First-principles data

Within r2SCAN+D4, Sc2O3 [R-3c] is found to have a low-frequency dielectric constant of 18.6. In the lab, Sc2O3 (Ia-3) shows a static permittivity of 14. Br₂Cs₂I₂Pb [I4/mmm] was studied in HSE06+D3, where its magnetization M equals 0.00 Bohr magnetons per atom. Within DFT (r2SCAN), KS₂Sc [R3̄m] is found to have a magnetization M of 0.00 Bohr magnetons per atom. Within DFT (r2SCAN), nevskite (BiSe) [P-3m1] is found to have a formation energy from the elements of -0.35 eV atom⁻¹. When it is measured, the formation enthalpy is -48.1 kJ/mol (298.15 K, direct synthesis calorimetry). Within r2SCAN+rVV10, CuORb [Cmcm] is found to have a magnetization M of 0.00 Bohr magnetons per atom. Within DFT (r2SCAN), Ge2SeS [Pmc21] is found to have a theoretical density of 4.54 g/cc, an E_compound − E_competing phases of 46 meV per atom and a crystal binding energy relative to isolated atoms of 3.53 eV atom⁻¹. CdGeMgSe₄ [Pnma] (start: r²SCAN) was studied in G0W0@r2SCAN, where its lowest direct Eg^QP (G0W0 from r2SCAN) equals 2.37 eV and its smallest vertical gap minus band gap by single-shot GW on r2SCAN orbitals equals 0.00 eV. Hf₂Hg [I4/mmm] was studied in linear response in PBEsol, where its electron-phonon interaction constant λ equals 0.83.